Computed values

- Ga3Al4P6As (R3m), biaxially strained by +3.6% in the (0001) plane: optB88-vdW calculated band gap 1.14 eV
- KVTe2O8 (C2/m): r2SCAN meta-GGA mean distance from the Te site to its 4 nearest neighbours 1.890 Å
- Sc6ZnS2 (P-62m), 0% unlike-species pairs, P-62m ordering: OFR2 calculated band gap 0.00 eV
- InGa3Al4As8 (C2), at 1.5 GPa: GGA-PBEsol electron effective mass 0.08 m_e
- Hf8Mo (I4/mmm): SevenNet-l3i5 (machine-learned potential) elastic constant C11 61.00 GPa, elastic constant C12 127.3 GPa, elastic constant C13 82.03 GPa, elastic constant C33 129.8 GPa, elastic constant C44 30.35 GPa
- magnesium scandium sulfide (R-3m): r²SCAN+rVV10 electron effective mass 1.51 m_e
- PdCu (R-3m), external pressure of 6 GPa: PET-OMat-S (machine-learned potential) volume 13.2 Å³/atom [expt.: PdCu (Pm-3m) at ambient pressure: volume 13.34 Å³/atom (diffraction)]
- Hf2Zr2TiO10 (R3m): GGA-PBEsol volume 10.4 Å³/atom